Simulation summary

calcium azide (Fddd, No. 70)
functional: HSE06, of the electrons alone, at long wavelengths
optical anisotropy Δn: 0.377
index of refraction (n): 1.699

TlIrS2 (R-3m)
functional: r2SCAN+rVV10
magnetic moment: 0.00 Bohr magnetons per atom

Sr3SnTe4 (Fmm2)
functional: r2SCAN+rVV10
ρ_calc: 5.10 g/cm3
energy of cohesion: 3.99 eV atom⁻¹

NaCu3Te2 (C2/m)
functional: r2SCAN meta-GGA
remark: without LO-TO splitting
maximum zone-center phonon frequency (no LO-TO splitting): 214 1/cm

Zn2NaRbP2 (Pmma, No. 51)
functional: r2SCAN+rVV10
atomic volume: 23.2 Å³/atom

Lu5B3O18C3 (P3, No. 143)
functional: r2SCAN meta-GGA
remark: without LO-TO splitting
maximum zone-center phonon frequency (no LO-TO splitting): 1600 1/cm

LiMgPtGe (F-43m)
functional: r2SCAN meta-GGA
middle principal plasma frequency normalised by the highest: 1

lithium monosilicide (I4_1/a, No. 88)
functional: r2SCAN meta-GGA
atomic volume: 15.6 Å³/atom
measured: volume 15.70 Å³/atom (293 K, diffraction)

CsLuO2 (P63/mmc), carriers: electrons
functional: a model fitted to full electron-phonon transport (PBEsol, on bands fitted to HSE06's)
highest direction-averaged electron power factor (PF), modelled by a fit to full matrix elements: 6.6 μW/(cm K²)

NaHS (R3m)
functional: HSE06 hybrid DFT
calculated smallest valence-to-conduction band separation at the same k-point: 4.40 eV

SnTc2W (Fm-3m, No. 225)
functional: r2SCAN meta-GGA
magnetic moment: 0.00 Bohr magnetons per atom

K3As (P63/mmc)
functional: r2SCAN meta-GGA
ρ_calc: 2.15 g/cm3
energy of cohesion: 1.82 eV atom⁻¹
measured: density 2.14 g/cm³ (hexagonal, calculated from crystal structure)

La2KCsO4 (C2/m, No. 12)
functional: DFT (PBEsol)
ρ_calc: 5.46 g/cm3

GaBiTe (R-3m, No. 166)
functional: r2SCAN+D4
formation enthalpy: -0.24 eV atom⁻¹

HfLiON (P4/mmm, No. 123)
functional: a calculation of effective masses (r2SCAN on HSE06's structure, without spin-orbit coupling)
splitting between the spin-up and spin-down valence band maxima: 0.00 eV
average effective mass of the heavier carrier (r2SCAN): 0.23 m_0

N2O4Br2 (P-1, No. 2)
functional: r2SCAN+D4
formation enthalpy: -0.13 eV atom⁻¹